According to PET-MAD-S 1.6 (machine-learned potential), a two-dimensional structure of CaPb₃I₈ (+0.75% biaxial strain in its plane) has a wavenumber of the lowest-lying optical phonon at the Brillouin zone centre (negative if imaginary) of 25.45 1/cm.

At the rVV10 level, InSnPBr [No. 160] shows an electronic DOS in a window of about ±0.2 eV centered on the Fermi energy of 0.459 states/eV per atom and an average band velocity magnitude at E_F of 4.928 10⁵ m/s.

At the PET-MAD-S 1.6 (machine-learned potential) level, AlGa₃P₄ [No. 215] (-2.4% biaxial strain in the (001) plane) shows a volume per atom of 19.8 Å³ per atom.

According to HSE06@PBE, ruthenium(VIII) oxide [No. 15] (-1.6% uniaxial strain along [001]) has a theoretical lowest direct bandgap of 3.745 eV.

At the PBE+D3(BJ) level, WV₂ReS₈ [No. 187] (on the lattice of WMo2ReS8) (remark: doubtful) shows an electronic DOS in a window of about ±0.4 eV centered on the Fermi energy of 0.481 states/eV per atom and a largest atomic spin magnetic moment of 0.603 μB.

At the PBE level, CuPt-ordered Ga₂AsSb shows an a-axis length of 4.235 Å, a c-axis length of 20.76 Å, a crystallographic density D_x of 5.191 g/cc and a nearest-neighbor distance averaged over all atoms of 2.543 Å.

According to SevenNet-l3i5 (machine-learned potential), RbNaGeF₆ [No. 156] has a wavenumber of the lowest-lying optical phonon at the Brillouin zone centre (negative if imaginary) of -77.94 1/cm.

At the PBE level, a two-dimensional structure of FeBrCl (on the lattice of CuBrCl) shows a magnetization M of 1.33 μB/atom.

According to PBEsol, Al₈BC₅ [No. 166] (+1.6% uniaxial strain along [0001], other dimensions held) (remark: doubtful) has an electronic DOS in a window of about ±0.4 eV centered on the Fermi energy of 0.152 states/eV per atom.

At the PBE+U level, BaCd₂V₂O₈ [No. 148] shows a volume per atom of 14.7 Å³ per atom.

According to PBEsol, Al₅As₄Sb [No. 160] (-0.8% uniaxial strain along [0001]) has an avg. transverse strain ε_T of 0.177 %.

According to PBEsol, GeSiN₂O [No. 8] (+1.2% uniaxial strain along [001]) has a volume per atom of 12.9 Å³ per atom.

At the r2SCAN+rVV10 level, TiMoSSe₃ [No. 156] (on the lattice of WMoSSe3) (remark: doubtful) shows an electronic DOS in a window of about ±0.2 eV centered on the Fermi energy of 0.197 states/eV per atom.

According to r2SCAN, scandium tantalate [No. 65] (-3% biaxial strain in the (100) plane, other dimensions held) has a theoretical lowest direct bandgap of 2.779 eV.

According to PBE, Ge3SiO8 [P2/m] has an a-axis length of 4.417 Å, a lattice parameter b of 2.854 Å, a c-axis length of 8.860 Å, a crystallographic density D_x of 5.559 g/cc, a nearest-neighbor distance averaged over all atoms of 1.854 Å and a conventional unit cell angle β of 90.40 deg.

At the PBE level, ReMn₅Pt₂ [No. 123] (+3% biaxial strain in the (001) plane, other dimensions held) shows a nearest-neighbor distance averaged over all atoms of 2.664 Å, a shortest Pt nearest-neighbour distance of 2.652 Å and a longest center-to-vertex distance in the Pt coordination polyhedron of 2.750 Å.

At the PBEsol+D3 level, Al₄TeSe₂S [No. 156] shows a theoretical VBM–CBM gap of 0.51 eV.

According to LDA, siderite (FeCO3) [R-3c] (+0.8% biaxial strain in the (0001) plane) has an electronic DOS in a window of about ±0.2 eV centered on the Fermi energy of 1.022 states/eV per atom, a spin polarization P close to the Fermi level of -100 % and a largest atomic spin magnetic moment of 3.561 μB. Experiment gives unstrained FeCO3 (calcite type, R-3c) an ordered moment of 5 μB (for Fe, neutron diffraction).

At the PBE level, Cd3HgZn2Te6 [P3m1] shows a volume per atom of 34.2 Å³ per atom.

At the MACE-MPA-0 (machine-learned potential) level, CoCu [No. 164] shows a G_Hill of 62.98 GPa, a VRH Young's modulus of 166.8 GPa, a C11 of 261.5 GPa, a C12 of 136.0 GPa, a C13 of 87.11 GPa and a C33 of 284.4 GPa.

According to HSE06, tellurium dibromide [No. 136] (at 2 GPa) has a theoretical lowest direct bandgap of 1.464 eV.

At the CHGNet 0.3.0 (machine-learned potential) level, CsCl-type AlRu shows a volume per atom of 13.5 Å³ per atom. In the lab, it shows a volume of 13.39 Å³/atom (diffraction).

At the GLLB-SC level, Sn₄S₅Se₃ [No. 160] shows a hole effective mass (harmonic mean over directions) of 0.758 m_0.

At the optB86b-vdW level, ZrRuN₂ [No. 164] shows a theoretical VBM–CBM gap of 0.00 eV.

According to HSE06, PbHgS₂ [No. 115] has a theoretical lowest direct bandgap of 1.667 eV.

According to PW91, gallium sesquisulfide [No. 44] (at 6 GPa) has a theoretical lowest direct bandgap of 1.628 eV. Experimentally, Ga2S3 (Cc) at ambient pressure has a band gap of 2.8 eV.

According to PBE, LiAg₇ [No. 225] has a polycrystalline Poisson's ratio ν (Hill average) of 0.324, a longitudinal sound velocity v_l (polycrystalline) of 3.727 km/s, a v_t (polycrystal) of 1.901 km/s and a θ_D^el of 244.2 K.

According to PBE, Ga₂PSb [No. 156] has a C33 of 130.3 GPa, a C44 of 28.81 GPa, a polycrystalline Poisson's ratio ν (Hill average) of 0.244, a calculated Vickers hardness (empirical relation) of 5.166 GPa, a longitudinal sound velocity v_l (polycrystalline) of 4.587 km/s and a v_t (polycrystal) of 2.669 km/s.

At the PBEsol level, GdCoAgB₂ [No. 119] (at 8 GPa) shows a ΔV/V_0 of -4.327 %.

At the LDA level, CoNiPI [No. 156] shows an average band velocity magnitude at E_F of 2.812 10⁵ m/s.

At the PET-OMAD-S (machine-learned potential) level, Hf₂ZrNbO₈ [No. 115] (-1% biaxial strain in the (110) plane) shows an E_strain of 2.902 meV per atom and a mean biaxial stress (tension positive) of -4.403 GPa.

According to HSEsol, wurtzite aluminum nitride (-2.4% biaxial strain in the (10-10) plane, other dimensions held) has a theoretical lowest direct bandgap of 5.701 eV. As measured, unstrained AlN (wurtzite, P63mc) has a band gap of 6.2 eV (298 K).